rev-vdW-DF2 gives a neutral vacancy on the S sublattice (next to 3 Mo) in ordered W0.5Mo0.5S0.5Se1.5 (P3m1, #156) (36-atom cell, chemical potentials of the pure elements) a formation energy of 3.42 eV.
GLLB-SC gives an isolated sheet of Zn2PI (R3m, #160) (3-layer) a calculated minimum direct band gap of 1.856 eV.
PBEsol predicts that Ga substituting for Fe in Fe2CoPd (P4/mmm) (1 in 16) has a length of lattice vector a of 2.698 angstrom, a lattice parameter c of 6.679 angstrom, a mean distance between the dopant and its 13 nearest neighbours of 2.645 angstrom and a relative variation of the volume per atom of 0.374 %.
Measurements on Al2O3 (phase not stated) find an electron affinity of 1.35 eV. PBEsol+D3(BJ) gives the theta-aluminum oxide (100) surface (11.5 Å slab) an electron affinity χ of 2.79 eV.
PET-OMat-S (machine-learned potential) gives Pd2InSb (Pmma, #51) an atomic volume of 19.5 Å3/atom.
In the lab, WS2 (R3m) shows an ionisation energy of 5.74 eV (film, 1 layer). LDA gives an isolated sheet of tungstenite (tungsten disulphide) (P63/mmc, #194) (2-layer) an ionization potential (IP) of 5.50 eV.
MACE-MPA-0 (machine-learned potential) predicts that HfTi2N3 (P2/m, #10) has an elastic Debye temperature θD of 624.5 K.
PBEsol predicts that the (010) surface of HfTiO4 (Pc) (10.5 Å film) has an electron affinity χ of 4.78 eV.
In experiments on CdS (phase not stated), the ionisation energy is 6.7 eV (single crystal, (110) face, 1x1 surface). rSCAN gives the (110) surface of hawleyite (cadmium sulphide) (6.3 Å slab) an ionization potential (IP) of 6.21 eV.
GFN1-xTB (tight binding) predicts that Si3C (Imm2) has an atomic volume of 16.2 Å3/atom.
PBEsol predicts that the elemental silver (100) surface (C2/m, #12) (5.9 Å slab) has an average DOS within approximately ±0.2 eV of the Fermi level of 0.398 states/eV per atom.
LDA predicts that Sb at the C position in Si4GeC3 (P-43m, #215) (1 in every 12 substituted) has an average DOS within approximately ±0.4 eV of the Fermi level of 0.071 states/eV per atom.
optB88-vdW gives a neutral vacancy on the S sublattice (next to 1 Cd and 3 Hg) in Cd5HgS2Se4 (P3m1, #156) (36-atom cell, chemical potentials of the pure elements) (remark: doubtful: it includes the strain energy of another functional's geometry) a formation energy of 1.41 eV.
Measurements on CsPbBr3 (Pnma) find a volume of 39.66 Å³/atom (293 K, diffraction). PBE gives cesium lead tribromide (I4/mcm, #140) an atomic volume of 42.1 Å3/atom.
PET-OMat-S (machine-learned potential) gives a neutral vacancy on the Al sublattice (site 5 of 6) in ordered In0.25Al0.75N (P3m1, #156) (48-atom cell, chemical potentials of the pure elements) a formation energy of 8.70 eV.
PBE gives the VCo2NiSi2 (100) surface (Pmn21, #31) (5.4 Å slab) a calculated energy gap of 0.00 eV.